First-principles data

[hybrid DFT (HSE06)] orthorhombic PbCsBr3: lattice parameter a = 8.486 Å, unit-cell parameter b = 11.834 Å, unit-cell parameter c = 8.189 Å [experiment: a = 8.258 Å (powder XRD, on the paper's own axes)]
[vdW-DF3-opt2] C14 HfAl2 (P63/mmc): lattice parameter a = 5.224 Å, unit-cell parameter c = 8.657 Å [experiment: a = 5.23, c = 8.651 Å (Zn2Mg type)]
[HSE06 with spin-orbit coupling] rock salt KI, r2SCAN+rVV10 optimized structure: computed smallest direct band-gap energy Eg,dir = 4.69 eV [experiment: band gap 6.3 eV]
[rev-vdW-DF2] orthorhombic NaInTe2O6 (Pbca): formation energy = -1.42 eV per atom
[PBE+D3] CeIr2 (Fd-3m): magnetic moment per atom = 0.00 μB/atom
[hybrid DFT (HSE06)] tetragonal Ta2NiO6 (P4_2/mnm), based on the r²SCAN + U crystal structure: computed bandgap energy = 4.39 eV
[rev-vdW-DF2] BGO (Bi4Ge3O12): stiffness matrix element C33 = 118 GPa, stiffness matrix element C44 = 40.6 GPa, stiffness matrix element C66 = 40.6 GPa [experiment: C44 43.6 GPa (single crystal, 298 K)]
[HSEsol] NdAlO3 (R-3c) (remark: 4f levels left out): computed smallest direct band-gap energy Eg,dir = 5.79 eV
[DD-r2SCANH with spin-orbit coupling] monoclinic TiMgLa2O6 (P2_1/c), geometry: r2SCAN: computed bandgap energy = 5.60 eV
[DFT (LDA)] Rh2VSn (I4/mmm): formation energy = -0.41 eV per atom
[DFT (r2SCAN)] rhombohedral perovskite AlPrO3: formation energy = -3.58 eV per atom
[DFT-PBE] Ce3Al (P63/mmc): magnetic moment per atom = 0.34 μB/atom
[optB86b-vdW] α-Ti (P63/mmc): sound velocity, longitudinal = 6.19 km/s, transverse sound speed cT = 3.17 km/s, Debye temp. = 411 K [experiment: longitudinal speed of sound 6.3 km/s, transverse speed of sound 3182 m/s (293 K), Debye temperature 420 K (α, calorimetric)]
[AM05] tetragonal Ga3Fe (P4_2/mnm): V/N = 15.4 Å³ per atom [experiment: volume 16.07 Å³/atom (diffraction)]
[DFT (r2SCAN)] rhombohedral InO3H3 (R-3): formation energy = -1.37 eV per atom [experiment: InO3H3 (Im-3): formation enthalpy -895 kJ/mol (298 K)]
[DFT-PBE] orthorhombic ZrCaO3: V/N = 13.1 Å³ per atom [experiment: volume 12.87 Å³/atom (diffraction)]
[hybrid DFT (HSE06)] chalcopyrite SnZnP2 (I-42d): formation energy = -0.26 eV per atom [experiment: formation enthalpy -86.6 kJ/mol]
[BEEF-vdW] hexagonal Sn5Ba (P6/mmm): sound velocity, longitudinal = 2.78 km/s, transverse sound speed cT = 1.42 km/s, Debye temp. = 146 K [experiment: Debye temperature 182.5 K (hexagonal, AlB2-derived variant, single crystal, calorimetric, relaxation heat capacity)]
[DFT-PBEsol] β-TiBa2O4: lattice parameter a = 6.103 Å, unit-cell parameter b = 7.614 Å, unit-cell parameter c = 11.736 Å, angle between the a and c axes = 117.27 °
[revPBE] La4InSbS9 (P41212): formation energy = -1.56 eV per atom
[QSGW] cubic TiBi12O20 (I23), geometry: r2SCAN: computed bandgap energy = 4.69 eV [experiment: optical gap 2.9 eV (sillenite, approximate absorption edge)]
[DFT (r2SCAN)] LuMnO3 (P63cm): magnetic moment per atom = 0.27 μB/atom
[HSEsol] alpha-VIr (Cmmm): m_spin(V) = 0.71 Bohr magnetons
[DFT-PBE] orthorhombic CdEuGeSe4 (Ama2): formation energy = -0.88 eV per atom